Computed values

r²SCAN+rVV10 gives Cs14Rb4O7 [No. 147] a formation energy of -0.96 eV/atom.
r²SCAN+rVV10 gives BeXeF2 [C2221] a density of 3.56 g/cm³, an energy above competing phases of 97 meV/atom and a cohesive energy of 3.98 eV/atom.
first-order quasi-harmonic phonons in HSE06 (with r²SCAN's k-mesh correction) predicts that orthorhombic MgSiN2 has a volume at 300 K with vibrations by HSE06 of 10.68 Å³ per atom, a share of the positive part of the expansion at 300 K that modes with a negative Grüneisen parameter cancel, by HSE06 of 2 %, a thermal expansion along a at 300 K by HSE06 of 2.5 10⁻⁶/K, a thermal expansion along b at 300 K by HSE06 of 6.1 10⁻⁶/K, a thermal expansion along c at 300 K by HSE06 of 2.9 10⁻⁶/K and a lowest thermal expansion in any direction at 300 K by HSE06 of 2.5 10⁻⁶/K. As measured, it has a linear thermal expansion coefficient of 3.82 10⁻⁶/K (polycrystal, 300 K) and a linear thermal expansion coefficient of 4 10⁻⁶/K (along c, 300 K, neutron powder diffraction).
r²SCANh gives MoBO4 [No. 141] a calculated band gap of 1.84 eV.
r2SCAN gives the (111) surface of monoclinic HfO2 [P21/c] a surface energy of 1.47 J/m2.
full matrix elements in PBEsol, on HSE06's bands gives 2H-SiC an electron mobility from full matrix elements of 1700 cm²/(V s).
r²SCANh gives TlCuO [No. 15] a calculated least direct gap of 1.57 eV, a calculated band gap with spin-orbit coupling of 1.30 eV, a density of 8.05 g/cm³ and an energy above competing phases of 13 meV/atom.
Boltzmann transport at a constant relaxation time (r²SCAN's bands fitted to HSE06's, with spin-orbit coupling) gives Li2LaScHg2Sb4 [No. 164] (temperature: 300, bands: hse06, doping: 20) a Seebeck coefficient with 10²⁰ holes per cm³ at 300 K from the bands alone of 49 μV/K, a conductivity mass with 10²⁰ holes per cm³ at 300 K of 0.29 mₑ, a complexity factor with 10²⁰ holes per cm³ at 300 K of 1.4, a peak power factor with holes at 300 K for 10 fs of 2.0 μW/(cm K²), a peak power factor with holes at 300 K for 10 fs along the best axis of 3.4 μW/(cm K²) and a ratio of the best axis's peak power factor with holes at 300 K to the worst axis's at that doping of 1.4.
r²SCAN+rVV10 gives tetragonal WO3 [No. 129] a density of 6.96 g/cm³, an energy above competing phases of 18 meV/atom and a cohesive energy of 6.55 eV/atom. Measurements on WO3 (P21/c) find a density of 7.27 g/cm³ (X-ray density) and a cohesive energy of 2439.8 kJ/mol (atomisation enthalpy at 298 K).
r2SCAN gives the SrClF3(10-10) surface [No. 187] a surface energy of 0.32 J/m2.
r2SCAN predicts that mu-W6Fe7 has a formation energy of 0.13 eV/atom.
r2SCAN predicts that the (100) surface plane of Cs2WO3(TeO3) [No. 11] has a surface energy of 0.05 J/m2.
r2SCAN gives Cu2SCl [No. 164] a formation energy of -0.47 eV/atom.
HSE06 gives Pb3Bi4O9 [R3] a calculated least direct gap of 3.10 eV, a calculated band gap with spin-orbit coupling of 2.89 eV, a density of 7.82 g/cm³ and an energy above competing phases of 76 meV/atom.
HSE06, with r²SCAN's spin-orbit correction predicts that tolovkite (IrSbS) [No. 198] (wavelength: 405, thickness: 500, diameter: 20, bias: 1.2, gap: HSE06, bands: semilocal) has a calculated band gap in the photodiode of 2.08 eV.
a fit to the RPA's screening (on r²SCAN's bands) predicts that chalcopyrite CuAlTe2 has an inverse range of the screening of 1.17 Å⁻¹.
r²SCAN+D4 predicts that BiTe [No. 164] has a net magnetic moment of 0.00 μB/atom.
r²SCAN+rVV10 predicts that AgP3Se6 [C2] has a volume of 23.9 Å³/atom.
r2SCAN gives NiMn2N3 [No. 71] a net magnetic moment of 0.00 μB/atom.
r2SCAN gives ScAl2N3 [No. 31] (remark: without LO-TO splitting) a highest zone-center phonon frequency of 875 cm-1.
isotropic Eliashberg theory in r²SCAN predicts that V6CoGa [Pm-3] (spin-orbit: if heavy) has a superconducting temperature by isotropic Eliashberg theory in r2SCAN, with any correction for spin-orbit coupling of 20.6 K.
Meep, on r²SCAN predicts that Th2AsI2 [R-3m] (gap: HSE06, wavelength: 193, period: 100, width: 30, height: 150) has a wire-grid extinction ratio at 193 nm of 30.1 dB and a wire-grid transmittance at 193 nm of 27 %.
MPB, on r²SCAN with the gap of HSE06 gives YBiMgGeO6 [No. 4] a shortest wavelength at which a waveguide's dispersion is anomalous of 604 nm.
r2SCAN gives Bi4Sc2In6Ga4O21 [No. 8] (wavelength: 633, thickness: 10) a least plasma energy over polarisations of 0.06 eV, a ratio of the second-greatest to the greatest of the three principal plasma energies of 0.99, a width of the clear window above the lowest plasmon of 0.20 eV, a reflectance at 633 nm of 8 %, a plasmonic quality −ε1/ε2 at 633 nm of 0.00 and a lightness L* of 46.
r²SCAN+rVV10 predicts that Cu4Mn13Al11Te32 [No. 81] has a volume of 30.0 Å³/atom.
r²SCAN+rVV10 predicts that WMoTe2S2 [No. 31] has a volume of 22.6 Å³/atom.
r2SCAN gives Rb2PdAs2 [Cmcm] an electronic permittivity of 6.88.
r2SCAN predicts that ScSbSe [No. 129] has a volume of 24.4 Å³/atom.
r2SCAN gives Zn2OSe [No. 122] a lattice thermal conductivity in its best direction at 300 K by the Boltzmann equation in r2SCAN of 12.27 W/(m K).
r²SCAN+U predicts that Fe2MoO6 [No. 60] has a shear modulus of 58 GPa and a Young's modulus of 159 GPa.
PBEsol gives ZnTiN2 [No. 156] a bulk modulus of 210 GPa.
r2SCAN gives CuTaSe2 [No. 186] a density of 8.97 g/cm³, an energy above competing phases of 109 meV/atom, a cohesive energy of 4.81 eV/atom and a states at Fermi level of 0.02 per eV per atom.